* Co2B (I4/mcm), at 2.5 GPa: HSE12s (remark: doubtful: the cell isn't fully relaxed) volume 9.2 Å³ per atom [lab value: Co2B (I4/mcm) at ambient pressure: volume = 8.85 Å³/atom (diffraction)]
* C6Cl2N2S4 (P21/c), at 6 GPa: rVV10 volume 13.7 Å³ per atom [lab value: C6Cl2N2S4 (P21/c) at ambient pressure: volume = 16.90 Å³/atom (293 K, diffraction)]
* Ni-Co compound Ni2Co7 (Immm, No. 71), +1% biaxial strain in the (100) plane: SevenNet-0 (machine-learned potential) volume 11.0 Å³ per atom
* Sb8Se5STe6 (Cm, No. 8), -1.5% uniaxial strain along [100]: rev-vdW-DF2 volume 29.3 Å³ per atom
* zinc tin chloride (ZnSnCl6) (R-3, No. 148), +1.5% biaxial strain in the (0001) plane: DFT-HSE06 volume 24.1 Å³ per atom
* ordered GeS0.2Se0.8 (I4/m, No. 87): PET-OMat-S (machine-learned potential) volume 22.2 Å³ per atom
* Ta-V-Co compound Ta3VCo2 (Fmm2, No. 42), +1% uniaxial strain along [001]: DFT-r2SCAN volume 14.7 Å³ per atom
* titanium tantalum molybdenum carbide (Ti2TaMoC3) (P-1, No. 2), +1% biaxial strain in the (010) plane: DFT-r2SCAN volume 11.9 Å³ per atom
* 4Hb-tantalum diselenide: r²SCAN+D3(BJ) volume 21.9 Å³ per atom [lab value: volume = 21.67 Å³/atom (diffraction)]
* ScLaOS2 (P4/nmm, No. 129): vdW-DF2 volume 21.9 Å³ per atom
* yttrium scandium gold germanide (YScAu2Ge2) (P3m1, No. 156): MS-PBEl volume 19.6 Å³ per atom
* Mo4W5 (P-3m1): DFT-PBEsol volume 15.5 Å³ per atom
* Sr-Pd-Ga compound SrPdGa (P-62m, No. 189): DFT-PBEsol volume 21.5 Å³ per atom
* Pd-Cd compound Pd3Cd (P63/mmc, No. 194): DFT-HSE06 volume 16.1 Å³ per atom
* H3GaNF3 (Aem2, No. 39), +0.75% biaxial strain in the (010) plane: PET-OMat-S+D3(BJ) (machine-learned potential) volume 9.3 Å³ per atom [lab value: unstrained H3GaNF3 (Aem2): volume = 9.14 Å³/atom (diffraction)]
* BiAl2SbO8 (Immm, No. 71): MS1 volume 10.8 Å³ per atom